DFT results

| Compound | Symmetry | Case | Functional | Remark | Highest zone-center phonon frequency [cm-1] | expt. |
|---|---|---|---|---|---|---|
| ScZnAg₂ | No. 99 | - | SevenNet-0 (machine-learned potential) | without LO-TO splitting | 197 | - |
| NaBaP | No. 189 | - | PBEsol | without LO-TO splitting | 208 | - |
| V₃Ta₅ | No. 123 | - | PBEsol | without LO-TO splitting | 229 | - |
| CaCdZn₂S₄ | No. 38 | - | r²SCAN+D3(BJ)-ATM | without LO-TO splitting | 328 | - |
| MoAg₃ | No. 47 | - | PBEsol | without LO-TO splitting | 207 | - |
| FrBe₂BO₃F₂ | No. 155 | - | PBEsol | without LO-TO splitting | 1283 | - |
| K2Li2PtO4 | C2/m | -0.5% uniaxial strain along [001] | r2SCAN | without LO-TO splitting | 717 | - |
| molybdenum monophosphide | No. 109 | - | HSE06 | without LO-TO splitting | 456 | MoP (P-6m2): highest zone-centre phonon = 409 cm⁻¹ (single crystal, Raman at room temperature) |
| Ca₂BiSb₂ | No. 71 | +2.4% (100) biaxial strain | PET-MAD-S 1.6 (machine-learned potential) | without LO-TO splitting | 167 | - |
| LaInSe2 | Pmn21 | - | r2SCAN | without LO-TO splitting | 200 | - |
| BaNa₂Mg | No. 225 | - | PET-OMat-S (machine-learned potential) | without LO-TO splitting | 133 | - |
| Sc5Al2N7 | R-3m | +1% biaxial strain in the (0001) plane | PBEsol | without LO-TO splitting | 700 | - |
| Nb₄Ni₄SiGe₃ | No. 107 | under uniaxial strain of +0.75% in the [110] direction | PBEsol | without LO-TO splitting | 399 | - |
| TiSn2Se6 | C2/m | -3% biaxial strain in the (001) plane, other dimensions held | r²SCAN+rVV10 | without LO-TO splitting | 283 | - |
| BaAu₄ZnIn | No. 119 | - | PBEsol | without LO-TO splitting | 182 | - |
| HfPdCuIn | No. 216 | ε_biax = +4.5% in the (110) plane, all other strains zero | HSE03 | without LO-TO splitting | 140 | - |
| CaMg₂Sb₂ | No. 164 | under uniaxial strain of +1.5% in the [112̄0] direction | PBEsol | without LO-TO splitting | 243 | - |
| Sr4As2HBr | R-3m | - | PET-OMAD-S+D3(BJ) (machine-learned potential) | without LO-TO splitting | 703 | - |
| Sn₂Ge₂SSe₂Te | No. 25 | - | r2SCAN | without LO-TO splitting | 223 | - |
| Sc₂CAs | No. 194 | - | PBEsol | without LO-TO splitting | 563 | - |
| mercury monoxide | No. 154 | +2.4% [0001] uniaxial strain, lateral dimensions fixed | r²SCAN+D3(BJ) | without LO-TO splitting | 602 | - |
| TaMnFeSn | No. 216 | - | optPBE-vdW | without LO-TO splitting | 272 | - |
| Rb₂LiInF₆ | No. 225 | - | r2SCAN | without LO-TO splitting | 496 | - |
| LiRhS2 | P-3m1 | +4.5% shear strain between [0001] and [1-100] | PBEsol | without LO-TO splitting | 347 | - |
| PtZn2 | P-3m1 | - | PET-OMat-S (machine-learned potential) | without LO-TO splitting | 192 | - |
| AgSeO₃ | No. 11 | +3% (001) biaxial strain | MACE-MPA-0 (machine-learned potential) | without LO-TO splitting | 808 | - |
| YPd₂Ag₄ | No. 139 | - | PET-OMAD-S (machine-learned potential) | without LO-TO splitting | 237 | - |
| CuScCl₄ | No. 82 | fixed CuInCl₄ cell | PBEsol | without LO-TO splitting | 365 | - |
| NbV₃Ni₈ | No. 71 | +1% (001) biaxial strain | PBEsol | without LO-TO splitting | 285 | - |
| dimagnesium silicate | No. 227 | +1% (110) biaxial strain | r²SCAN+D4 | without LO-TO splitting | 827 | unstrained Mg2SiO4 (Fd-3m): highest zone-centre phonon = 834 cm⁻¹ (Raman) |
| Cs₂KPdCl₅F | No. 8 | fixed Rb₂KPdCl₅F cell | PBEsol | without LO-TO splitting | 472 | - |
| KCuCl2 | I-42d | -0.75% biaxial strain in the (001) plane | r²SCAN+D4 | without LO-TO splitting | 270 | - |